Calculated properties

Formula; Symmetry; Case; expt.; Functional; Remark; Calculated band gap E_g [eV]
Ti₃V₃MoFe; R3̄; -; -; r2SCAN meta-GGA; -; 0.0
Zn₃InAlTe₆; R3; -; -; GW (G₀W₀@HSE06); -; 2.3
SrLa₂SnO₆; R3; ordered R3 structure with 67% unlike-atom pairs; -; HSE06 hybrid DFT; doubtful: a label or description may not fit the structure that was computed; 5.5
MgZn₃S₄; P4̄3m; -; Zn0.75Mg0.25S (alloy, P63mc): band gap 3.95 eV (film, 300 K, optical transmission); DFT (PBEsol); -; 2.3
CuGa₄AlTe₈; P4̄2m; under uniaxial strain of +3% in the [001] direction; -; HSE06 hybrid DFT; -; 1.0
calcite-type InBO₃; R3̄c; under uniaxial strain of -1% in the [11̄00] direction; unstrained InBO3 (calcite type, R-3c): band gap 5.3 eV (powder); GLLB-SC; -; 5.2
SmGd2AlN; P4/mmm; -; -; HSE06 hybrid DFT; -; 0.0
CoPd; Pnma; -; Pd0.5Co0.5 (alloy): band gap 0 eV (metallic, no gap); OFR2; -; 0.0
Ru2NiAl; Fm-3m; +1% biaxial strain in the (001) plane, other dimensions held; -; DFT-LDA; -; 0.0
AgCuZnSiS₄; I4̄; -; -; r2SCAN50; -; 5.2
TiIr4Ge3; I4/mmm; -; -; HSE06 hybrid DFT; -; 0.0
Ga4Al3N7; R3m; -; -; HSEsol; -; 3.0